[rVV10] Ge4SSe3 in Pm, +3.6% [100] uniaxial strain (remark: without LO-TO splitting): highest phonon wavenumber at q = 0 (without LO–TO splitting) = 274 cm-1
[DFT-PBE] dicalcium nitride hydride in P-3m1, under +3% shear between [11-20] and [1-100] (remark: without LO-TO splitting): highest phonon wavenumber at q = 0 (without LO–TO splitting) = 739 cm-1
[DFT-PBE] vanadium(IV) sulfide, two-dimensional structure (remark: without LO-TO splitting): highest phonon wavenumber at q = 0 (without LO–TO splitting) = 427 cm-1
[DFT-r2SCAN] GeSi3 in R3m, +2% biaxial strain in the (0001) plane, other dimensions held (remark: without LO-TO splitting): highest phonon wavenumber at q = 0 (without LO–TO splitting) = 477 cm-1; vs observed: Si0.75Ge0.25 (diamond-type random alloy, Fd-3m): highest zone-centre phonon = 502 cm⁻¹ (film, 300 K, Raman scattering)
[DFT-PBE] SnSi5Ge6 in C2 (remark: without LO-TO splitting): highest phonon wavenumber at q = 0 (without LO–TO splitting) = 390 cm-1
[Stillinger-Weber (force field)] CdHgSe2 (cadmium mercury selenide) in P-4m2, biaxial ε_∥ = -4.5%, (001) plane (remark: without LO-TO splitting): highest phonon wavenumber at q = 0 (without LO–TO splitting) = 254 cm-1
[PET-OMAD-S+D3(BJ) (machine-learned potential)] Al2TeSe in R3m (remark: without LO-TO splitting): highest phonon wavenumber at q = 0 (without LO–TO splitting) = 444 cm-1
[DFT-PBEsol] HgZnSe2 (mercury zinc selenide) in P3m1, under +4.5% shear between [11-20] and [1-100] (remark: without LO-TO splitting): highest phonon wavenumber at q = 0 (without LO–TO splitting) = 208 cm-1
[DFT (LDA)] BiSbTe3, two-dimensional structure, strained +1.5% along both in-plane axes (remark: without LO-TO splitting): highest phonon wavenumber at q = 0 (without LO–TO splitting) = 167 cm-1
[PET-OMAD-S (machine-learned potential)] rocksalt titanium(III) nitride, biaxial ε_∥ = +3%, (110) plane (remark: without LO-TO splitting): highest phonon wavenumber at q = 0 (without LO–TO splitting) = 519 cm-1
[PET-OMat-S (machine-learned potential)] Sr2In3As3 in P4mm (remark: without LO-TO splitting): highest phonon wavenumber at q = 0 (without LO–TO splitting) = 158 cm-1
[PET-MAD-S 1.6+D3(BJ) (machine-learned potential)] Ga2TeSe in P-6m2 (remark: without LO-TO splitting): highest phonon wavenumber at q = 0 (without LO–TO splitting) = 304 cm-1
[DFT-PBE] MgCdS2 (magnesium cadmium sulfide) in P3m1 (remark: without LO-TO splitting): highest phonon wavenumber at q = 0 (without LO–TO splitting) = 314 cm-1
[DFT (LDA)] Li-Zn compound LiZn in P4/mmm (remark: without LO-TO splitting): highest phonon wavenumber at q = 0 (without LO–TO splitting) = 378 cm-1
[DFT-PBEsol] nitratine (nitrate of soda), 6 GPa (remark: without LO-TO splitting): highest phonon wavenumber at q = 0 (without LO–TO splitting) = 1456 cm-1; vs observed: NaNO3 (R-3c): highest zone-centre phonon = 1384 cm⁻¹ (powder, film, micro-Raman)
[DFT-PBEsol] zinc silicon nitride in R3m, biaxial ε_∥ = +1.2%, (0001) plane (remark: without LO-TO splitting): highest phonon wavenumber at q = 0 (without LO–TO splitting) = 986 cm-1
[SevenNet-l3i5 (machine-learned potential)] SnSi3 in Pm, on the lattice of GeSi3 (remark: without LO-TO splitting): highest phonon wavenumber at q = 0 (without LO–TO splitting) = 524 cm-1
[DFT-PBEsol] L10 MnGa in P4/mmm (remark: without LO-TO splitting): highest phonon wavenumber at q = 0 (without LO–TO splitting) = 273 cm-1
[GFN1-xTB (tight binding)] CuAgCl2 (copper silver chloride) in P-4m2 (remark: doubtful: it relaxed to a cell whose proportions differ from the given one's by over 8%; without LO-TO splitting): highest phonon wavenumber at q = 0 (without LO–TO splitting) = 239 cm-1
[PET-OMat-S+D3(BJ) (machine-learned potential)] zincblende cadmium(II) telluride in F-43m (remark: without LO-TO splitting): highest phonon wavenumber at q = 0 (without LO–TO splitting) = 139 cm-1; vs observed: highest zone-centre phonon = 141 cm⁻¹ (Raman scattering)
[PET-OMat-S (machine-learned potential)] Pd2Au3Cd2Si3 in P2/m (remark: without LO-TO splitting): highest phonon wavenumber at q = 0 (without LO–TO splitting) = 360 cm-1
[vdW-DF-cx] diamond (carbon), biaxial ε_∥ = +2.4%, (001) plane (remark: without LO-TO splitting): highest phonon wavenumber at q = 0 (without LO–TO splitting) = 1259 cm-1; vs observed: unstrained C (diamond, Fd-3m): highest zone-centre phonon = 1332 cm⁻¹ (single crystal, Raman)
[DFT-PBE] niobium monoarsenide in I41md (remark: without LO-TO splitting): highest phonon wavenumber at q = 0 (without LO–TO splitting) = 258 cm-1; vs observed: highest zone-centre phonon = 268.2 cm⁻¹ (non-centrosymmetric body-centred tetragonal (NbAs type), single crystal, 300 K, polarized micro-Raman)
[PET-OMat-S (machine-learned potential)] Mn2GaAl2Pb in P4mm (remark: without LO-TO splitting): highest phonon wavenumber at q = 0 (without LO–TO splitting) = 314 cm-1